First-principles data

When BaZrNbSe$_{5}$ (P$\bar{1}$, no. 2) is calculated with r2SCAN+rVV10 (remark: the magnetic order is undecided), the net magnetic moment μ is 0.0 μB per atom. We ran r²SCAN on Ca2VO4F (C2/c) and found that its crystallographic density D$_{x}$ is 3.08 g cm⁻³ and its cohesive energy of the solid is 5.96 eV/atom. When LuGa3O6 (I41/acd) is calculated with r²SCAN, the crystallographic density D$_{x}$ is 7.20 g cm⁻³, the E$_{hull}$ (compound itself excluded from the hull) is 94 meV/atom and the cohesive energy of the solid is 5.45 eV/atom. When AgO (silver monoxide) (P2$_{1}$/c, no. 14) is calculated with HSE06, the net magnetic moment μ is 0.0 μB per atom. We ran r2SCAN+rVV10 on Sc$_{2}$Pd$_{5}$Bi$_{3}$ (Pc, no. 7) and found that its ΔH$_{f}$ is -0.6 eV/atom. When FeSc2AlO6 (P-6m2) is calculated with r2SCAN+U, the stabilisation energy of the lowest-energy order found (collinear or non-collinear) with respect to the candidate's own magnetic order is 16.5 meV per magnetic atom, the non-collinear energy gain ΔE at fixed cell and atomic positions is 21.6 meV per magnetic atom, the ∠(S$_{i}$, S$_{j}$) for the closest spins that are neither parallel nor antiparallel is 120 °, the E(lowest collinear) − E(noncollinear) is 16.5 meV per magnetic atom, the E(lowest coplanar or collinear) − E(noncoplanar) is 0.0 meV per magnetic atom and the energy of the FM state above the lowest magnetic order (collinear or noncollinear) is 256 meV per magnetic atom. When the (111) surface of Cs2MgGe4 (F-43m) is calculated with r²SCAN (remark: may be polar), the γ$_{surf}$ is 0.4 J/m^2. We ran r²SCAN on V$_{2}$RuRhAs$_{2}$ (P$\bar{4}$m2, no. 115) and found that its B$_{0}$ is 182 GPa. When CeTm$_{2}$O$_{4}$ (C2/m, no. 12) is calculated with r2SCAN+U, the average volume per atom is 15 Å³/atom. When CaIn$_{2}$Te$_{4}$ (P4/nbm, no. 125) is calculated with r²SCAN, the net magnetic moment μ is 0.0 μB per atom. We ran PBEsol on Ti$_{3}$VB$_{4}$ (Pm, no. 6) and found that its modulus of rigidity (G) is 209.6 GPa and its modulus of elasticity is 484 GPa. We ran r²SCAN on Ni$_{2}$Pd$_{2}$PtAg (P4/mmm, no. 123) (remark: the magnetic order is undecided) and found that its maximum local magnetic moment is 1.01 μ_B, its saturation magnetisation μ_0M_s is 0.38 T, its magnitude of the spin polarisation of the Fermi-level density of states is 63 % and its energy by which FM order is favored over the best competing order is 1 meV per magnetic atom. We ran r²SCAN on the (0001) surface of CrRu3Al2 (P-3m1) and found that its γ$_{surf}$ is 2.7 J/m^2. When SnGeS$_{3}$ (P2$_{1}$/m, no. 11) is calculated with rev-vdW-DF2, the average volume per atom is 24 Å³/atom. Experiment gives SnGeS3 (P21/c) a volume of 24.47 Å³/atom (diffraction). When the nickel cobalt molybdenum oxide Ni2CoMoO6 (P-1) is calculated with r2SCAN+U, the maximum local magnetic moment is 2.60 μ_B, the saturation magnetisation μ_0M_s is 0.00 T and the energy by which FM order is favored over the best competing order is -60.6 meV per magnetic atom. We ran r²SCAN on BaSc$_{2}$O$_{4}$ (C2/c, no. 15) and found that its crystallographic density D$_{x}$ is 4.94 g cm⁻³, its E$_{hull}$ (compound itself excluded from the hull) is -1 meV/atom and its cohesive energy of the solid is 6.67 eV/atom. We ran r²SCAN on MoB$_{2}$O$_{6}$ (Cm, no. 8) and found that its ΔH$_{f}$ is -2.3 eV/atom. When GeP$_{2}$ (germanium diphosphide) (Pbam, no. 55) is calculated with r²SCAN, the crystallographic density D$_{x}$ is 3.29 g cm⁻³ and the cohesive energy of the solid is 3.57 eV/atom. We ran r2SCAN+U on FeGeVO5 (C2/c) and found that its maximum local magnetic moment is 3.98 μ_B, its saturation magnetisation μ_0M_s is 0.37 T and its energy by which FM order is favored over the best competing order is -92 meV per magnetic atom. We ran r²SCAN on MgHfAl (Pmmn, no. 59) and found that its crystallographic density D$_{x}$ is 6.35 g cm⁻³, its E$_{hull}$ (compound itself excluded from the hull) is 35 meV/atom, its cohesive energy of the solid is 4.17 eV/atom and its DOS(E$_{F}$) is 0.49 per eV per atom. When RbThTiS$_{4}$ (P4/nmm, no. 129) is calculated with HSE06, the net magnetic moment μ is 0.0 μB per atom. When Na$_{2}$CdGeS$_{4}$ (Pc, no. 7) is calculated with r2SCAN+rVV10, the crystallographic density D$_{x}$ is 3.01 g cm⁻³, the E$_{hull}$ (compound itself excluded from the hull) is 23 meV/atom and the cohesive energy of the solid is 3.41 eV/atom. When W$_{5}$AuBi (Pm, no. 6) is calculated with r²SCAN, the crystallographic density D$_{x}$ is 16.77 g cm⁻³, the E$_{hull}$ (compound itself excluded from the hull) is 52 meV/atom, the cohesive energy of the solid is 6.46 eV/atom and the DOS(E$_{F}$) is 0.44 per eV per atom. When Cu$_{3}$InO$_{3}$ (P$\bar{1}$, no. 2) is calculated with r²SCAN, the ΔH$_{f}$ is -0.9 eV/atom. We ran LDA on a (110)-oriented surface of L12 VPt$_{3}$ and found that its vacuum work function is 5.1 eV. When Mn$_{7}$O$_{16}$H$_{6}$ (Pm, no. 6) is calculated with a learned potential, on a structure that the potential relaxed and DFT didn't, the volume after relaxation with a machine-learning interatomic potential instead of DFT is 8.57 Å³/atom, the ΔE$_{f}$ with both energy and relaxation from an ML potential instead of DFT is -1.586 eV/atom and the energy relative to competing phases from a machine-learning potential, on a geometry optimized with the potential but not with DFT is 64 meV/atom. When Au$_{4}$ZrO$_{4}$ (Immm, no. 71) is calculated with r²SCAN, the net magnetic moment μ is 0.0 μB per atom. We ran r²SCAN on Mo2SiO5 (P-1) and found that its average volume per atom is 11 Å³/atom. When CuMnBO3 (P1) is calculated with r2SCAN+U (remark: not an altermagnet), the degree of spin polarisation of a current flowing in the best direction is 0.00 %, the maximal altermagnetic spin-splitting energy is 0.00 eV and the mean altermagnetic spin-splitting energy ⟨ΔE⟩ is 0.000 eV. When a (101)-oriented surface of NaSrNbVO$_{6}$ (I4$_{1}$22, no. 98) is calculated with r²SCAN, the γ$_{surf}$ is 1.0 J/m^2. When TaV$_{2}$In (P4$_{2}$/mmc, no. 131) is calculated with r²SCAN, the maximum local magnetic moment is 1.74 μ_B, the saturation magnetisation μ_0M_s is 0.00 T, the magnitude of the spin polarisation of the Fermi-level density of states is 0.00 % and the energy by which FM order is favored over the best competing order is -128 meV per magnetic atom. When Ba2NiSeO6 (R-3m) is calculated with r2SCAN+U, the average volume per atom is 13 Å³/atom.